Within r2SCAN+U, zinc vanadium oxide (ZnVO₃) (space group C2/c, No. 15) is found to have a ΔEf of -2.1 eV atom⁻¹. Within r²SCAN, tantalum germanide (TaGe) (space group Pnma, No. 62) is found to have a crystal density of 12.70 g/cm^3, an energy relative to competing phases of 264 meV/atom, a cohesive energy per atom of 5.99 eV atom⁻¹ and an electronic density of states at the Fermi level N(EF) of 0.67 per eV per atom. silver beryllium tin telluride (Ag₂BeSnTe₄) (space group I4̄, No. 82) was studied in r²SCAN, where its K0 equals 46 GPa. Within r2SCAN+rVV10, silver magnesium gallium telluride (AgMg₂GaTe₄) (space group I4̄2m, No. 121) is found to have a calculated bandgap energy of 1.8 eV. manganese cobalt silicide (Mn₃CoSi₄) (space group R3, No. 146) was studied in r²SCAN, where its ΔEf equals -0.3 eV atom⁻¹. Within r2SCAN+DMFT at 600 K, CrZrN2 (space group Pnma) (double counting: following, bands: r2scan, kelvin: 600) is found to have a magnetic-ion contribution to the states at the poorer edge of the DMFT gap (0 if there is no gap or a wide band sets it) of 0.00 %. TiNb₁₂Al₃ intermetallic (space group Pmmm, No. 47) was studied in r²SCAN, where its crystal density equals 7.36 g/cm^3, its energy relative to competing phases equals 15 meV/atom, its cohesive energy per atom equals 5.96 eV atom⁻¹ and its electronic density of states at the Fermi level N(EF) equals 1.16 per eV per atom. Within r²SCAN, cobalt gallium germanide (Co₄Ga₃Ge) (space group R3, No. 146) is found to have a magnetic moment per atom of 0.4 μB/atom. EuHg₃ intermetallic (space group P6₃/mmc, No. 194) was studied in r²SCAN, where its crystal density equals 12.06 g/cm^3, its energy relative to competing phases equals -32 meV/atom, its cohesive energy per atom equals 1.37 eV atom⁻¹ and its electronic density of states at the Fermi level N(EF) equals 0.57 per eV per atom. Within AFQMC on the volume (with the RPA's size correction), In2O(PO4) (space group C2/m) is found to have an AFQMC atomic volume of 12.80 Å³/atom, an AFQMC volume correction of -1.3 % and a bulk modulus from auxiliary-field quantum Monte Carlo of 113 GPa. Experimentally, In2O(PO4) (P-1) has a volume of 12.28 Å³/atom (diffraction). Within RPBE, titanium diphosphide (space group Pnma, No. 62) (compare: mixture) is found to have a RPBE equilibrium volume of 14.55 Å³/atom and an energy of formation E_f at the RPBE level of -0.776 eV atom⁻¹. Within r2SCAN+rVV10, Mg2SnSe4 (space group Pnma) is found to have a K0 of 48 GPa. Within r2SCAN+rVV10, Sb₂TeSe₂ (space group R3̄m, No. 166) is found to have a ΔEf of -0.2 eV atom⁻¹. sodium niobium sulfide (NaNbS₆) (space group Cc, No. 9) was studied in r2SCAN+rVV10, where its calculated bandgap energy equals 1.8 eV. CrOF (space group Pmmn, No. 59) (transition: Néel) was studied in HSE06 fit to orders, Monte Carlo, where its Néel temperature from HSE06 energy mapping equals 67 K. Within r²SCAN, the (011̄8) surface of lanthanum hafnium nitride (LaHf₃N₄) (space group R3̄m, No. 166) is found to have an electron work function of 2.0 eV.